Calculated properties

rhombohedral AgMo (space group #166) by MACE-MPA-0 (machine-learned potential) → average volume per atom 16 Å³ per atom
tetragonal AlCoIrW (space group #99) by SevenNet-0 (machine-learned potential) (remark: doubtful: it relaxed to a cell whose proportions differ from the given one's by over 8%) → average volume per atom 14 Å³ per atom
orthorhombic CdAg2SiSe4 (space group #39) by MACE-MPA-0 (machine-learned potential) → modulus of rigidity (Hill average) 11.56 GPa, polycrystalline Young's modulus (Hill) 31.84 GPa, maximum zone-centre vibrational frequency of the computational cell 374.7 1/cm, relative energy vs. I-4 ordering 7.278 meV atom⁻¹
rhombohedral ZnHgO2 (space group #160) by SevenNet-l3i5 (machine-learned potential) → lowest optical phonon frequency at Γ (imaginary shown as negative) 37.17 1/cm
tetragonal WGeSi (space group #107) by PET-OMat-S (machine-learned potential) → average volume per atom 15 Å³ per atom
La3Sn (space group Pm-3m) by GGA-PBEsol → DOS within ~0.2 eV of E_F 1.341 states/eV per atom, average electron speed at the Fermi level 3.292 10⁵ m/s, modulus of rigidity (Hill average) 26.87 GPa, polycrystalline Young's modulus (Hill) 68.13 GPa, C11 73.60 GPa, C12 36.60 GPa
cubic Ni3Mn4YO12 (space group #204) by PBE+U → magnetization M 0.3 μ_B/atom
orthorhombic GaCu3Ni3Ta (space group #47), -1.6% [100] uniaxial strain by GGA-PBE → average volume per atom 13 Å³ per atom
cubic RbBr (space group #216) by revPBE+D3(BJ) → average volume per atom 59 Å³ per atom [experiment: RbBr (Fm-3m): volume 40.65 Å³/atom (diffraction)]
cubic CrKCsF6 (space group #216), keeping the CsKMoF6 lattice by DFT-LDA (remark: doubtful) → largest atomic spin magnetic moment 1.831 μB
hexagonal ReZrS4 (space group #187) by PBE+D3(BJ) → average volume per atom 19 Å³ per atom
trigonal In3NP2 (space group #156) by PET-OMat-S (machine-learned potential) → C44 28.58 GPa, Hill-averaged Poisson ratio 0.299, Vickers hardness (empirical model) 4.823 GPa, speed of sound (longitudinal, polycrystalline) 4.671 km/s, transverse elastic wave velocity in the polycrystal 2.503 km/s, θ_D^el 293.4 K
tetragonal TiZr2HfO8 (space group #121) by HSE → calculated band gap E_g 5.0 eV
orthorhombic VTi3Si8 (space group #38), -2.4% biaxial strain in (001), no Poisson relaxation by PET-OMat-S (machine-learned potential) → strain-induced change in total energy 20.59 meV atom⁻¹, average in-plane stress (tensile positive) -10.43 GPa
Ta3NbCo8 (space group R3m), spins ferromagnetic by LAK → magnetization M 1.1 μ_B/atom
tetragonal NiRuGdSi2 (space group #119) by SevenNet-l3i5 (machine-learned potential) → B_0 138 GPa
rhombohedral Zn3Mg2O5 (space group #160), pressurized to 4 GPa by rigid-ion Morse (force field) → average volume per atom 12 Å³ per atom
monoclinic VMnNa2O4 (space group #12) by r²SCAN → largest atomic spin magnetic moment 4.380 μB
ReTiS4, atomically thin sheet by GGA-PBEsol → DOS within ~0.2 eV of E_F 0.322 states/eV per atom
α-NiS, -1% [1-100] uniaxial strain by GGA-PBE → DOS within ~0.2 eV of E_F 0.619 states/eV per atom
tetragonal NaC (space group #142) by GGA-PBEsol → modulus of rigidity (Hill average) 15.69 GPa, polycrystalline Young's modulus (Hill) 40.27 GPa, C11 50.10 GPa, C12 26.87 GPa, C13 17.10 GPa
trigonal Al2SeS (space group #164) by DFT-LDA → modulus of rigidity (Hill average) 20.00 GPa, polycrystalline Young's modulus (Hill) 50.18 GPa, C11 108.1 GPa, C12 28.06 GPa, C13 10.72 GPa
Si2CN4 (space group Aea2), -1.2% biaxial strain in the (001) plane by PW91 → average volume per atom 13 Å³ per atom
rhombohedral AlInPSb (space group #160), under biaxial strain of +1% in the (0001) plane by DFT-LDA → DOS within ~0.2 eV of E_F 0.062 states/eV per atom, strain-induced change in total energy 1.764 meV atom⁻¹, average in-plane stress (tensile positive) 1.109 GPa
monoclinic ZrI4 (space group #13), pressurized to 6 GPa by MACE-MPA-0+D3(BJ) (machine-learned potential) → average volume per atom 31 Å³ per atom
trigonal Fe2Mn (space group #164) by PET-OMat-S (machine-learned potential) (remark: without LO-TO splitting) → highest-frequency Γ mode without LO–TO splitting 237 1/cm
MgO (space group Fm-3m) by PET-OMat-S (machine-learned potential) → modulus of rigidity (Hill average) 116.5 GPa, polycrystalline Young's modulus (Hill) 278.6 GPa, C11 271.4 GPa, C12 93.15 GPa, C44 139.4 GPa, Hill-averaged Poisson ratio 0.196 [experiment: shear modulus 130.8 GPa, Young's modulus 310 GPa (ceramic, typical value), C11 297.8 GPa (single crystal, 300 K), C12 95.36 GPa, C44 155 GPa (cubic, single crystal, 298 K), Poisson's ratio 0.18 (cubic)]
rock-salt LaAs (space group Fm-3m) by vdW-DF-cx → average volume per atom 29 Å³ per atom [experiment: volume 29.09 Å³/atom (diffraction)]
tetragonal InAgHf2 (space group #99) by r2SCAN+SOC → calculated band gap E_g 0.0 eV
rhombohedral InScY2N4 (space group #166), under biaxial strain of +2% in the (10-10) plane by GGA-PBE → hole conductivity effective mass (directional harmonic mean) 0.439 mₑ, strain-induced change in total energy 10.67 meV atom⁻¹, average in-plane stress (tensile positive) 6.206 GPa
PtRu3GeSi3 (space group Pm) by GGA-PBE → ρ 9.483 g/cm³, average nearest-neighbour interatomic distance 2.448 Å, length of lattice vector a 5.772 Å, lattice parameter b 3.083 Å, c 6.446 Å, β (conventional cell) 90.10 degrees
rock-salt ZrN (space group Fm-3m) by optB88-vdW → average volume per atom 12 Å³ per atom [experiment: volume 11.99 Å³/atom (diffraction)]